| Crystal | Space group | Case | Method | Remark | Calculated band gap [eV] | expt. |
|---|---|---|---|---|---|---|
| Rh3NiGa2 | No. 164 | shear strain of +1.5% between the [0001] and [11-20] directions | HSE | - | 0.00 | - |
| zinc-blende SiGe | No. 216 | - | GGA-PBEsol | - | 0.46 | Si0.5Ge0.5 (alloy, amorphous): optical gap 1.45 eV (film, hydrogenated a-Si,Ge:H, about 50 at.% Ge, glow discharge, Tauc plot) |
| MgSnTe2 | No. 166 | pressure: 1.5 GPa | r²SCAN | - | 0.00 | - |
| TiPdAs | No. 189 | - | WC | - | 0.00 | - |
| montroydite (HgO) | No. 62 | shear strain of +1.12% between the [100] and [001] directions | LDA | doubtful: the k-points may have missed a band edge, or a crossing of bands | 1.03 | unstrained HgO (Pnma): band gap 1.9 eV (powder) |
| Ca2Zn2SiAs | No. 187 | - | WC | - | 0.00 | - |
| beta-GaN | - | - | WC | - | 1.75 | band gap 3.23 eV (zincblende, direct, modulated photoreflectance) |
| NaLuO2 | No. 160 | - | SCAN | - | 3.86 | - |
| AgCu2PS4 | No. 31 | +1.6% equibiaxial strain in (001) | B3PW91 | - | 2.72 | - |
| RbLiPtF6 | No. 149 | - | r²SCAN | - | 3.34 | - |
| YLaCu | No. 63 | - | HSE12 | - | 0.00 | - |
| PtS | No. 131 | - | HSE | - | 1.64 | band gap 0.64 eV (tetragonal, B17, polycrystal, thermal gap, p-type) |
| RaSrBr4 | No. 166 | +2% equibiaxial strain in (0001) | HSE | - | 5.18 | - |
| Cd2Zn3Se3Te2 | No. 160 | +1% equibiaxial strain in (11-20) | HISS+SOC | - | 0.87 | - |
| Ga4CN2O | No. 121 | in the Al4CN2O lattice | B1WC | - | 3.23 | - |
| AlPOTe3 | No. 1 | - | HSE | - | 1.42 | - |